{"compound": "Na4TeO5", "space_group": "P-1", "method": "GGA-PBE", "lattice constant a [Å]": 5.774, "lattice constant b [Å]": 5.816, "lattice constant c [Å]": 8.633, "density [g/cm³]": 3.881, "mean distance to the nearest neighbour [Å]": 2.114, "shortest distance from Na to its first shell of neighbours [Å]": 2.318, "lab value": "a = 5.563, b = 5.714, c = 8.462 Å (on the paper's own axes)"}
{"compound": "HgZnSe2", "space_group": "P3m1", "system": "at 1 GPa", "method": "GGA-PBE", "volume [Å³/atom]": 26.6}
{"compound": "Hg2AsCl", "space_group": "P3m1", "method": "GGA-PBEsol", "remark": "doubtful", "mean Fermi velocity [10⁵ m/s]": 3.544}
{"compound": "Ag2CuSn", "space_group": "Pmm2", "system": "-1% uniaxial strain along [001]", "method": "PET-OMat-S (machine-learned potential)", "volume [Å³/atom]": 17.9}